- SnZnS₂ (space group P6₃mc, no. 186): PBE0 calculated energy gap 1.63 eV
- ordered In₀.₂Ga₀.₈P₀.₂As₀.₈ (space group R3m, no. 160), biaxially strained by +1.5% in the (0001) plane: HSE (remark: without LO-TO splitting) top zone-centre optical mode 362 cm^-1
- Heusler TiCu₂Al: AM05 volume 13.1 Å^3/atom [experiment: volume = 13.66 Å³/atom (diffraction)]
- Li2InGaTe4 (space group I-4): PET-OMat-S (machine-learned potential) enthalpy of formation -0.64 eV atom⁻¹
- FePt₅ (space group Cmmm, no. 65): HSE calculated energy gap 0.00 eV
- ScGa₄AlN₆ (space group P3m1, no. 156): GGA-PBEsol harmonic average of the effective mass of holes over crystal directions 0.641 m₀, arithmetic mean of the Voigt and Reuss shear moduli 68.30 GPa, E_VRH 181.8 GPa, elastic modulus C11 323.5 GPa, elastic modulus C12 120.3 GPa
- Cu₂In (space group C2/c, no. 15): r²SCAN mass per unit volume 9.058 g/cm3, average nearest-neighbor distance ⟨d_NN⟩ 2.618 Å, cell parameter a 8.117 Å, lattice parameter b 4.853 Å, cell parameter along the c axis 5.385 Å, lattice parameter β (conventional cell) 123.3 °
- Sc₂HfCu (space group P4/mmm, no. 123), +0.5% uniaxial deformation along [001]: GGA-PBEsol (remark: without LO-TO splitting) top zone-centre optical mode 194 cm^-1
- Sc₆AlSn (space group P4/mmm, no. 123): BEEF-vdW D(E) averaged from about 0.2 eV below to about 0.2 eV above E_F 1.751 states/eV per atom
- KTlInTaSe₄ (space group I222, no. 23): r²SCAN (remark: without LO-TO splitting) top zone-centre optical mode 275 cm^-1
- ZrSi₂C₃ (space group Imm2, no. 44): SevenNet-0 (machine-learned potential) K_0 192 GPa
- LaAgNiZn (space group R3m, no. 160): PET-OMat-S (machine-learned potential) elastic modulus C44 21.12 GPa, Hill-averaged Poisson ratio 0.352, polycrystalline longitudinal sound velocity 3.656 km/s, transverse acoustic velocity v_T in polycrystalline form 1.746 km/s, Debye temperature from elastic wave velocities 213.1 K